We ran revPBE on cubic Ag$_{2}$O and found that its atomic volume is 19.5 Å^3/atom. Experiment gives it a volume of 17.50 Å³/atom (diffraction).
When ordered PdTe$_{0.5}$Se$_{1.5}$ (space group P2$_{1}$, #4) is calculated with DFT-PBEsol, the E$_{f}$ is -0.30 eV/atom.
We ran MS2 on Ruddlesden-Popper Rb$_{2}$CdCl$_{4}$ and found that its m$_{e}$* is 0.51 m_e.
We ran DFT-PBEsol on orthorhombic NiGe(001) (11.5 Å film) and found that its work function is 4.45 eV.
We ran HSE06@PBE on TlGaTe$_{2}$(101) (space group I4/mcm, #140) (7.9 Å film) and found that its calculated lowest direct band-gap energy E$_{dir}$ is 1.675 eV.
We ran DFT-PBEsol on a sheet of PtSSe (space group P2$_{1}$/m, #11) (2 layers) and found that its calculated lowest direct band-gap energy E$_{dir}$ is 1.129 eV.
When Zn3SiGe2N6 (space group C2/m) is calculated with DFT-r2SCAN (remark: doubtful: it includes the strain energy of another functional's geometry), the mixing energy relative to ZnSiN$_{2}$ and ZnGeN$_{2}$ in the R$\bar{3}$m structure is 11.39 meV atom⁻¹.
We ran DFT-PBEsol on AgAl$_{3}$(001) (space group C2/m, #12) (9.6 Å film) and found that its DOS within ~0.2 eV of E$_{F}$ is 0.365 states/eV per atom.
We ran DFT (LDA) on HfSn$_{3}$O$_{8}$ (space group C2/m, #12) and found that its E$_{f}$ is -2.51 eV/atom.
We ran DFT-PBE on the Pb$_{\mathrm{Al}}$ defect in B2 NiAl (space group Pm$\bar{3}$m, #221) (1 in 16) and found that its substitution energy E$_{sub}$ is 3.06 eV.
When In$_{4}$AlN$_{2}$Sb$_{3}$(11$\bar{2}$0) (space group R3m, #160) (4.1 Å film) is calculated with r2SCAN+D3(BJ)-ATM (remark: doubtful: it includes the strain energy of another functional's geometry), the surface energy per unit area is 0.28 J m-2.
We ran DFT-PBE on the Ge$_{\mathrm{Ga}}$ defect in Ga$_{4}$AsN$_{3}$ (space group P$\bar{4}$3m, #215) (1 in 16) (remark: doubtful: it includes the strain energy of another functional's geometry) and found that its substitution energy E$_{sub}$ is 0.39 eV.